Calculated properties

1. KIn(TeO₃)₂ [Pnma], r2SCAN-optimized structure: r2SCAN0 calculated direct band gap 5.06 eV
2. geikielite (magnesium titanate): RPBE (remark: the highest polar mode's) Γ-point TO mode frequency 675 1/cm
3. L12 FePd₃: BEEF-vdW ΔHf -0.11 eV atom⁻¹; vs measured: formation enthalpy -63.99 kJ/mol (high-temperature direct synthesis calorimetry)
4. rocksalt lanthanum antimonide [Fm-3m]: hybrid DFT (HSE06) V/N 34.9 Å³/atom; vs measured: volume 34.35 Å³/atom (diffraction)
5. delta-MoN [P63mc]: OFR2 C33 750 GPa, C44 269 GPa, C66 173 GPa
6. CaV2O6 [C2/m], on the r2SCAN+D4 structure: DFT (r2SCAN) high-frequency dielectric constant 3.71
7. Ni2TiAl [Fm-3m]: vdW-DF3-opt2 V/N 12.6 Å³/atom
8. magnesium plumbide [Fm-3m]: B3LYP effective isotropic shear modulus μ 29.6 GPa, tensile modulus (isotropic) 70.8 GPa, isotropic Poisson ratio ν 0.194, C11 74.7 GPa, C12 20.5 GPa, C13 20.5 GPa; vs measured: shear modulus 28.3 GPa, Young's modulus 68.2 GPa, Poisson's ratio 0.21, C11 71.7 GPa, C12 22.1 GPa
9. calcite-type cadmium carbonate: DFT-PBEsol C33 102 GPa, C44 33.9 GPa, C66 44.3 GPa
10. manganese distannide [I4/mcm]: HSEsol μ_spin(Mn) 4.04 μB; vs measured: ordered moment 2.33 μB (tetragonal, for Mn, 4.2 K)
11. GaBr3 [P21/c]: r2SCAN-L lattice constant a 9.001 Å, b-axis lattice constant 5.746 Å, cell length c 11.199 Å, interaxial angle β 107.79 degrees
12. praseodymium aluminate [R-3c]: SCAN ΔHf -3.61 eV atom⁻¹
13. dithallium tritelluride [Cc], r2SCAN+rVV10 optimized structure: G₀W₀@r2SCAN, plus r2SCAN's shift by spin-orbit coupling calculated VBM–CBM gap 0.57 eV; vs measured: Tl2Te3 (C2/c): band gap 0.7 eV (single crystal, conductivity and Hall effect)
14. Cu₄O₃ [I4₁/amd]: PBE+D3 (remark: in its own antiferromagnetic order) magnetic moment 0.00 μB/atom
15. cubic spinel cadmium indate, r2SCAN-optimized structure: B3LYP calculated VBM–CBM gap 2.83 eV
16. potassium periodate [I4₁/a]: r2SCAN+rVV10 ΔHf -0.81 eV atom⁻¹; vs measured: formation enthalpy -467.2 kJ/mol (298 K)